{"compound": "lithium nickelate (LiNiO2)", "space_group": "Pmmn, orthorhombic", "method": "r²SCAN+U", "maximum local magnetic moment [μB]": 0.91, "saturation magnetisation μ_0M_s [T]": 0.00, "energy advantage of parallel spin alignment over the best alternative arrangement [meV per magnetic atom]": -82}
{"compound": "GaGe5Mn6Tm", "space_group": "I-4m2, tetragonal", "method": "r2SCAN meta-GGA", "remark": "4f moments left out", "maximum local magnetic moment [μB]": 3.71, "saturation magnetisation μ_0M_s [T]": 0.00, "absolute value of the spin polarization at EF [%]": 0.0, "energy advantage of parallel spin alignment over the best alternative arrangement [meV per magnetic atom]": -26}
{"compound": "Pt3ZnZr2", "space_group": "R-3m, rhombohedral", "method": "r2SCAN meta-GGA", "maximum local magnetic moment [μB]": 0.37, "saturation magnetisation μ_0M_s [T]": 0.12, "absolute value of the spin polarization at EF [%]": 16, "energy advantage of parallel spin alignment over the best alternative arrangement [meV per magnetic atom]": 6}
{"compound": "LiMnP", "space_group": "Pnma, orthorhombic", "method": "r2SCAN meta-GGA", "maximum local magnetic moment [μB]": 3.92, "saturation magnetisation μ_0M_s [T]": 0.00, "energy advantage of parallel spin alignment over the best alternative arrangement [meV per magnetic atom]": -364}
{"compound": "AuCrSe2", "space_group": "R3m", "method": "r²SCAN+rVV10", "maximum local magnetic moment [μB]": 2.91, "saturation magnetisation μ_0M_s [T]": 0.00, "energy advantage of parallel spin alignment over the best alternative arrangement [meV per magnetic atom]": -4}
{"compound": "YbNiH6", "space_group": "R-3m", "method": "r2SCAN meta-GGA", "remark": "the magnetic order is undecided", "maximum local magnetic moment [μB]": 0.19, "saturation magnetisation μ_0M_s [T]": 0.01, "absolute value of the spin polarization at EF [%]": 78, "energy advantage of parallel spin alignment over the best alternative arrangement [meV per magnetic atom]": 4}
{"compound": "manganese tetrafluoride (MnF4)", "space_group": "Cmce, orthorhombic", "method": "r²SCAN+rVV10", "maximum local magnetic moment [μB]": 2.28, "saturation magnetisation μ_0M_s [T]": 0.00, "energy advantage of parallel spin alignment over the best alternative arrangement [meV per magnetic atom]": -10.5}
{"compound": "bismuth cobaltite (BiCoO3)", "space_group": "Pcca, orthorhombic", "lab value": "BiCoO3 (tetragonal, P4mm): ordered moment = 2.93 μB (for Co, 300 K)", "method": "r²SCAN+U", "maximum local magnetic moment [μB]": 2.80, "saturation magnetisation μ_0M_s [T]": 0.00, "energy advantage of parallel spin alignment over the best alternative arrangement [meV per magnetic atom]": -141}
{"compound": "Ca3H5MnO7", "space_group": "P-1, triclinic", "method": "r²SCAN+U+rVV10", "maximum local magnetic moment [μB]": 3.31, "saturation magnetisation μ_0M_s [T]": 0.00, "energy advantage of parallel spin alignment over the best alternative arrangement [meV per magnetic atom]": -21.5}
{"compound": "cubic cobalt monoxide", "space_group": "Fm-3m, cubic", "lab value": "ordered moment = 3.8 μB (rock salt, for Co)", "method": "r2SCAN meta-GGA", "maximum local magnetic moment [μB]": 2.51, "saturation magnetisation μ_0M_s [T]": 0.00, "energy advantage of parallel spin alignment over the best alternative arrangement [meV per magnetic atom]": -123}
{"compound": "WMnP2", "space_group": "P63/mmc", "method": "r2SCAN meta-GGA", "maximum local magnetic moment [μB]": 2.71, "saturation magnetisation μ_0M_s [T]": 0.00, "absolute value of the spin polarization at EF [%]": 0.0, "energy advantage of parallel spin alignment over the best alternative arrangement [meV per magnetic atom]": -31}
{"compound": "CuFe3O6", "space_group": "R-3, rhombohedral", "method": "r2SCAN meta-GGA", "maximum local magnetic moment [μB]": 3.70, "saturation magnetisation μ_0M_s [T]": 0.36, "energy advantage of parallel spin alignment over the best alternative arrangement [meV per magnetic atom]": -214}
{"compound": "AgF6Na2Zn", "space_group": "P21/c, monoclinic", "method": "r2SCAN meta-GGA", "maximum local magnetic moment [μB]": 0.56, "saturation magnetisation μ_0M_s [T]": 0.00, "energy advantage of parallel spin alignment over the best alternative arrangement [meV per magnetic atom]": -3}
{"compound": "CoF6KRb2", "space_group": "P-1, triclinic", "method": "r²SCAN+U", "remark": "the magnetic order is undecided", "maximum local magnetic moment [μB]": 3.15, "saturation magnetisation μ_0M_s [T]": 0.00, "energy advantage of parallel spin alignment over the best alternative arrangement [meV per magnetic atom]": 0.0}
{"compound": "Li3Ni2O6Sb", "space_group": "C2/m, monoclinic", "lab value": "ordered moment = 1.62 μB (for Ni, low-temperature neutron powder diffraction)", "method": "r2SCAN meta-GGA", "maximum local magnetic moment [μB]": 1.63, "saturation magnetisation μ_0M_s [T]": 0.00, "energy advantage of parallel spin alignment over the best alternative arrangement [meV per magnetic atom]": -2.8}
{"compound": "F6IrNi", "space_group": "R-3, rhombohedral", "method": "r²SCAN+U", "maximum local magnetic moment [μB]": 1.75, "saturation magnetisation μ_0M_s [T]": 0.36, "energy advantage of parallel spin alignment over the best alternative arrangement [meV per magnetic atom]": 4}